Computed values

DFT-PBEsol gives ZrTiO4 [Cm] a mean atomic volume of 13 Å³ per atom.

PBE+D3(BJ) gives InGaS2 [R3m] a mean atomic volume of 24 Å³ per atom.

Experimentally, Os (P63/mmc) at ambient pressure has a volume of 13.99 Å³/atom (diffraction). DFT-PBEsol gives hexagonal close-packed Os (at 5 GPa) a mean atomic volume of 14 Å³ per atom.

rigid-ion Morse (force field) gives SnSiO4 [P6_3mc] a mean atomic volume of 23 Å³ per atom.

DFT-PBE predicts that WVO4 [Cmmm] has a mean atomic volume of 11 Å³ per atom.

rigid-ion Morse (force field) predicts that Sn2SiGeO8 [Immm] (+2% biaxial strain in the (001) plane) has a mean atomic volume of 11 Å³ per atom.

DFT-PBE predicts that PtPd2NiSi4 [Pm] (at 1.5 GPa) has a mean atomic volume of 14 Å³ per atom.

DFT-r2SCAN predicts that Pt3Zn3Sn2 [Pmm2] (+1% uniaxial strain along [100]) has a mean atomic volume of 17 Å³ per atom.

DFT-r2SCAN predicts that ZnHgSSe [P3m1] has a mean atomic volume of 24 Å³ per atom.

Experiment gives TiNi2Sn (Fm-3m) a volume of 14.11 Å³/atom (diffraction). DFT-r2SCAN predicts that Heusler TiNi2Sn has a mean atomic volume of 14 Å³ per atom.

PBE+D3 predicts that LiCdB2 [P-6m2] (at 6 GPa) has a mean atomic volume of 11 Å³ per atom.

SevenNet-l3i5 (machine-learned potential) predicts that In3Ga2P3As2 [Imm2] (+0.5% biaxial strain in the (001) plane) has a mean atomic volume of 25 Å³ per atom.

In the lab, CsCl (Fm-3m) shows a volume of 43.24 Å³/atom (diffraction). DFT-PBE gives rock-salt CsCl [Fm-3m] a mean atomic volume of 45 Å³ per atom.

rev-vdW-DF2 predicts that In3GaSe2S2 [P3m1] (+3% biaxial strain in the (0001) plane) has a mean atomic volume of 28 Å³ per atom.

DFT-PBEsol gives Mg3Al [Pm-3m] a mean atomic volume of 21 Å³ per atom.

DFT-r2SCAN gives Cs2Cd2Cl3Br3 [Pmm2] a mean atomic volume of 32 Å³ per atom.